{"formula": "Zr4CN3", "sg": "Pmmm", "xc": "PBEsol", "bulk modulus B0 [GPa]": 261}
{"formula": "SnNi4Y", "sg": "Cmmm", "xc": "HSE06", "bulk modulus B0 [GPa]": 140}
{"formula": "ScPOTeSe2", "sg": "P1", "xc": "SevenNet-l3i5 (machine-learned potential)", "bulk modulus B0 [GPa]": 20}
{"formula": "Au3CuV2Nb4", "sg": "Amm2", "xc": "PET-OMAD-S (machine-learned potential)", "bulk modulus B0 [GPa]": 183}
{"formula": "CrTaSiC3", "sg": "P3m1", "xc": "PBEsol", "bulk modulus B0 [GPa]": 209}
{"formula": "Rh7Ti", "sg": "Fm-3m", "xc": "HSEsol", "bulk modulus B0 [GPa]": 302}
{"formula": "CdSn2I3Br3", "sg": "Cm", "xc": "rVV10", "bulk modulus B0 [GPa]": 18}
{"formula": "Al6ZrSc2", "sg": "P6/mmm", "xc": "PET-OMat-S (machine-learned potential)", "bulk modulus B0 [GPa]": 91}
{"formula": "Zr3N4", "sg": "C2/m", "expt.": "Zr3N4 (cubic (c-Zr3N4), I-43d): bulk modulus 219 GPa", "xc": "PET-OMAD-S (machine-learned potential)", "bulk modulus B0 [GPa]": 188}
{"formula": "scheelite SrWO4", "sg": "I41/a", "expt.": "bulk modulus 63 GPa (scheelite, powder, ADXRD in diamond-anvil cell)", "xc": "PBEsol", "bulk modulus B0 [GPa]": 72}
{"formula": "ordered BaAl0.5Ga1.5O4", "sg": "P1", "xc": "MACE-MPA-0 (machine-learned potential)", "bulk modulus B0 [GPa]": 74}
{"formula": "ordered Mg0.25Cd0.25Zn0.5Te", "sg": "P3m1", "xc": "PET-OMat-S+D3(BJ) (machine-learned potential)", "bulk modulus B0 [GPa]": 42}
{"formula": "ordered HfTe0.25Se0.75", "sg": "C2", "xc": "PBEsol", "bulk modulus B0 [GPa]": 132}
{"formula": "Al2BaSi2", "sg": "P-3m1", "xc": "PBEsol", "bulk modulus B0 [GPa]": 60}
{"formula": "Al3CuAg2W2", "sg": "P4mm", "xc": "PBEsol", "bulk modulus B0 [GPa]": 164}
{"formula": "ordered AlP0.5As0.5", "sg": "Pmn21", "xc": "PBEsol", "bulk modulus B0 [GPa]": 79}
{"formula": "In3BiSb4O12", "sg": "P1", "xc": "SevenNet-l3i5 (machine-learned potential)", "bulk modulus B0 [GPa]": 22}
{"formula": "Al3CuRu2", "sg": "P3m1", "xc": "PET-MAD-S 1.6 (machine-learned potential)", "bulk modulus B0 [GPa]": 157}
{"formula": "ordered In0.4Ga0.6As0.4Sb0.6", "sg": "Imm2", "xc": "PBEsol", "bulk modulus B0 [GPa]": 53}
{"formula": "ZnCd5S4Se2", "sg": "Pmm2", "xc": "PBEsol", "bulk modulus B0 [GPa]": 60}
{"formula": "AlB2P2Sb", "sg": "P3m1", "xc": "SevenNet-l3i5 (machine-learned potential)", "bulk modulus B0 [GPa]": 85}
{"formula": "PtNaRbF6", "sg": "P312", "xc": "SevenNet-0 (machine-learned potential)", "bulk modulus B0 [GPa]": 20}
{"formula": "AlYCd", "sg": "P63/mmc", "xc": "HSE06", "bulk modulus B0 [GPa]": 67}
{"formula": "TlVF6", "sg": "R-3m", "xc": "LDA", "bulk modulus B0 [GPa]": 37}
{"formula": "ordered In0.4Ga0.2Al0.4Sb", "sg": "I-4m2", "xc": "PBEsol", "bulk modulus B0 [GPa]": 49}
{"formula": "Y2LaNO2", "sg": "P-3m1", "xc": "PBEsol", "bulk modulus B0 [GPa]": 156}
{"formula": "PbNiRhCd", "sg": "F-43m", "xc": "HISS", "bulk modulus B0 [GPa]": 144}
{"formula": "Al6Hf2Y", "sg": "P6/mmm", "xc": "HSE06", "bulk modulus B0 [GPa]": 104}
{"formula": "Sn2Al3RuZr3", "sg": "P-62m", "xc": "MACE-MPA-0 (machine-learned potential)", "bulk modulus B0 [GPa]": 97}
{"formula": "AgCu", "sg": "Pm-3m", "xc": "WC", "bulk modulus B0 [GPa]": 133}
{"formula": "ordered Sr0.5Ca1.5Mg3Ga", "sg": "R3m", "xc": "PET-OMat-S (machine-learned potential)", "bulk modulus B0 [GPa]": 28}
{"formula": "ordered MnIn0.5Al0.5", "sg": "P4/mmm", "xc": "r²SCAN", "remark": "doubtful", "bulk modulus B0 [GPa]": 77}